Simulation summary

rigid-ion Morse (force field) predicts that Li2BaSiO4 (space group No. 121) (under biaxial strain of -1% in the (100) plane) has an atomic volume of 12.2 Å3/atom. In the lab, unstrained Li2BaSiO4 (P63cm) shows a volume of 12.55 Å³/atom (298 K, diffraction).

rev-vdW-DF2 gives ZrSe3 (space group No. 63) ((010) biaxial strain, ε_∥ = -3%, ε_⊥ = 0) a near-Fermi-level density of states (DOS, window half-width ≈ 0.2 eV) of 0.257 states/eV per atom, a strain energy per atom of 13.22 meV atom⁻¹ and a direction-averaged in-plane stress σ_ip (positive for tension) of -2.934 GPa.

PBEsol predicts that Sc3Co2Zn (space group No. 123) (ISPIN = 1) has a near-Fermi-level density of states (DOS, window half-width ≈ 0.4 eV) of 0.638 states/eV per atom and an energy relative to the ferromagnetically initialized state of 5.20 meV per Co atom.

SCAN gives Ni9Al2Si (space group No. 123) (P = 4.5 GPa) a near-Fermi-level density of states (DOS, window half-width ≈ 0.4 eV) of 0.854 states/eV per atom.